Calculated properties

Calculations on LiO8 (space group Cm) (at p = 3 GPa) with HSE06 (remark: doubtful: it relaxed to a cell whose proportions differ from the given one's by over 8%) yield a volume of 9.9 Å³/atom.
Calculations on BaAgZn2Ga (space group Imm2) (at p = 4 GPa) with vdW-DF2 yield a volume of 23.9 Å³/atom.
With Stillinger-Weber (force field), we obtain for HgZn3S3Te (space group R3m) (under uniaxial strain of -0.8% in the [1-100] direction) a volume of 22.9 Å³/atom.
With HSE06, we obtain for In2Al3Sb4As (space group R3m) a volume of 30.2 Å³/atom.
Calculations on TaAlRu3 (space group Cmcm) with r²SCAN+SOC yield a volume of 14.4 Å³/atom.
Calculations on TiCuZn (space group P63/mmc) with PBEsol yield a volume of 13.7 Å³/atom.
With GFN1-xTB (tight binding), we obtain for 1T-NbSe2 (under uniaxial strain of +1.5% in the [1-100] direction) a volume of 17.4 Å³/atom. Experimentally, unstrained NbSe2 (P-6m2) has a volume of 22.24 Å³/atom (diffraction).
Calculations on SnGeSi4 (space group P3m1) (under uniaxial strain of +0.8% in the [0001] direction) with r2SCAN yield a volume of 22.9 Å³/atom.
With rev-vdW-DF2, we obtain for TaAgAl (space group I4mm) a volume of 16.8 Å³/atom.
With PBEsol, we obtain for SnSi3Ge4 (space group P3m1) (at p = 0.5 GPa) a volume of 22.8 Å³/atom.
With PBEsol+SOC, we obtain for ScAuZnAl (space group F-43m) a volume of 16.5 Å³/atom.
With HSEsol, we obtain for Ti4N3 (space group Cmmm) a volume of 10.3 Å³/atom.
Calculations on CaRhSn3 (space group I4mm) with BEEF-vdW yield a volume of 26.2 Å³/atom.
With HSE06, we obtain for Zr2VB4 (space group Immm) ((001) biaxial strain, ε = +2.4%) a volume of 11.2 Å³/atom.
Calculations on MnCo (space group P-6m2) with PET-OMAD-S (machine-learned potential) yield a volume of 10.0 Å³/atom.
With PET-OMAD-S (machine-learned potential), we obtain for ZrCu2In (space group Fm-3m) (at p = 4 GPa) a volume of 15.5 Å³/atom. As measured, ZrCu2In (Fm-3m) at ambient pressure has a volume of 16.15 Å³/atom (diffraction).